Simulation summary

Measurements on TiGeSb (P4/nmm) find a volume of 18.76 Å³/atom (295 K, diffraction). Within r²SCAN, TiGeSb [P4/nmm] is found to have an atomic volume of 18.9 Å^3/atom. Tl2Ag2SnTe4 [Fmm2] was studied in perturbation theory (r2SCAN), where its electronic relative permittivity εel provided to AMSET equals 12.2. Be2TeS [I-42d] was studied in HSE06+D3, where its atomic volume equals 17.2 Å^3/atom. As measured, W2C (phase not stated) has a formation enthalpy of -6.3 kcal/mol (298 K, combustion calorimetry). W2C [I4/mcm] was studied in r²SCAN, where its formation energy from the elements equals 0.42 eV per atom. A (210)-oriented surface of Be2Sn2As3P [C2, monoclinic] was studied in r2SCAN+rVV10, where its surface energy equals 1.05 J m⁻². Rb3Au3P2 [R-3m, rhombohedral] was studied in a thermal average over PBEsol's bands (fitted to HSE06's, with spin-orbit coupling), where its valence-band conductivity effective mass based on HSE06 bands equals 0.848 m₀. Within r2SCAN+U, MnGaGeO5 [Pnnm, orthorhombic] is found to have an elastic shear modulus of 57 GPa and an elastic modulus of 147 GPa. In the lab, Ca2Al2O5 (Ima2) shows a density of 3480 kg/m³ (orthorhombic, prepared at 2500 MPa, X-ray density). brownmillerite C2A was studied in r²SCAN, where its density equals 3.51 g/cm³, its formation energy with respect to competing phases equals -1 meV per atom and its cohesive energy equals 6.15 eV per atom. When InS (Pnnm) is measured, the volume is 23.29 Å³/atom (diffraction). Within r²SCAN, indium(II) sulfide [I4/mmm, tetragonal] is found to have an atomic volume of 22.3 Å^3/atom. Within HSE, Cs2PtC2 [P-3m1] is found to have a computed minimum direct energy gap of 2.00 eV and a computed energy gap including spin-orbit interaction of 1.53 eV. Within r²SCAN, MgCdSe2 [I-42d] is found to have a bulk modulus B of 50 GPa. Within r²SCAN, a (110)-oriented surface of CrB-type HfPt is found to have a surface energy of 1.98 J m⁻². Within r2SCAN+U, PdCrSbO6 [P4_2nm, tetragonal] is found to have a bulk modulus B of 223 GPa. La2SbI2 [P-3m1] was studied in rev-vdW-DF2, where its density equals 5.58 g/cm³, its formation energy with respect to competing phases equals -26 meV per atom and its electronic DOS g(EF) equals 0.40 per eV per atom. Within r²SCAN, LaMgAl3 [I-4m2, tetragonal] is found to have a bulk modulus B of 65 GPa. LaRhCu [Pnma, orthorhombic] was studied in Meep, on r2SCAN, where its polarization extinction ratio (PER) of the wire grid at 365 nm equals 29.5 dB and its TM transmittance of the wire-grid polarizer at 365 nm equals 67 %. Within r2SCAN+rVV10, Sc2OsPd [Fm-3m, cubic] is found to have a formation energy from the elements of -0.71 eV per atom. A (101)-oriented surface of tetragonal lead(II) tellurite was studied in r²SCAN (remark: may be polar), where its surface energy equals 0.42 J m⁻². As measured, WSe2 (P63/mmc) has a thermal conductivity of 2.2 W/(m K) (along c, 295 K, time-domain thermoreflectance). 2H-tungsten(IV) selenide was studied in Boltzmann equation in r2SCAN+rVV10, where its proportion of κL due to wave-like phonon tunnelling at 300 K (Boltzmann equation, r2SCAN) equals 0.08 %, its κph anisotropy ratio (max/min, 300 K, r2SCAN-BTE) equals 21.11, its lattice thermal conductivity along the least conductive direction at 300 K (BTE, r2SCAN) equals 2.72 W m-1 K-1, its mean ratio of phonon line width to phonon frequency at 300 K (DFT-BTE, r2SCAN) equals 0.21 % and its average lattice thermal conductivity at 300 K (r2SCAN+rVV10) equals 39.2 W m-1 K-1. A (10-1)-oriented surface of BeSiSbP [Cc, monoclinic] was studied in r²SCAN (remark: may be polar), where its surface energy equals 1.01 J m⁻². Within r2SCAN, with independent particles, V6CoNi [Pm-3, cubic] is found to have an extinction coefficient k of the film at 193 nm of 2.56, a real part of the film's complex refractive index at 193 nm of 0.90 and a film thickness required to reach an optical density of 3 at 193 nm of 44 nm. Within r2SCAN+U, GdMnGe2O7 [Cmme, orthorhombic] is found to have a Λ50 (r2SCAN+U phonon BTE, 300 K) of 50.0 nm and a four-phonon scattering fraction for heat-carrying modes at 300 K from the Boltzmann transport equation with r2SCAN+U of 5.3 %. discandium carbide [P-3m1, trigonal] was studied in r²SCAN, where its bulk modulus B equals 82 GPa. Within r²SCAN, Fe4CoAl5 [P4/mmm, tetragonal] is found to have a maximum magnetic moment on an individual atom of 2.18 Bohr magnetons, a saturation magnetic polarisation Js of 0.00 T, a magnitude of the spin polarisation of the Fermi-level density of states of 0.00 % and a ferromagnetic stabilization energy relative to the lowest competing magnetic order of -51 meV per magnetic atom.